At the r²SCAN+rVV10 level, ZnCd3Hg2Se4Te2 in Cm, monoclinic shows an E_form of -0.5 eV per atom.
At the SOGGA11 level, Mg2ZrIn in P4/mmm, tetragonal shows an elastic-constant Debye temperature TD of 337.7 K.
At the PBEsol level, ordered Cs0.2Na0.8H in C2/m, monoclinic shows a mean high-frequency relative permittivity of 3.251 and a n∞ (orientational average) of 1.803.
According to r2SCAN, ordered Mg0.5Zn0.5PbAs2 in I-4, tetragonal has a volume per atom of 28 A^3/atom.
At the PBEsol+SOC level, Sc2CF2 in P-3m1, trigonal shows a computed energy gap of 0.9 eV.
At the LDA (VWN) level, WPd3 in I4/mmm, tetragonal (external pressure of 5 GPa) shows a DOS within ~0.2 eV of EF of 0.654 states/eV per atom and a mean magnitude of the group velocity on the Fermi surface of 3.953 10⁵ m/s.
According to r²SCAN+SOC, HfMoNb2Ge2 in I4mm has a volume per atom of 17 A^3/atom.
At the PBE0 level, ordered Al2Se0.5S2.5 in P1, triclinic shows an incompressibility of 32 GPa.
According to PBEsol, CuBOSe in Cc (at 6 GPa) has a volume per atom of 12 A^3/atom.
At the r2SCAN level, SiO2 (silicon(IV) oxide) in P6322, hexagonal shows a volume per atom of 16 A^3/atom. Measurements on SiO2 (P3221) find a volume of 12.55 Å³/atom (diffraction).
According to QSGW, LiNbO3 (lithium metaniobate) in P4mm, tetragonal has a computed energy gap of 4.8 eV. In the lab, LiNbO3 (R3c) shows an optical gap of 3.81 eV (powder, direct allowed Tauc fit, UV-Visible Tauc plot).
According to HSE06, Au2ZnSnSeTe3 in Cm has an E_form of -0.3 eV per atom.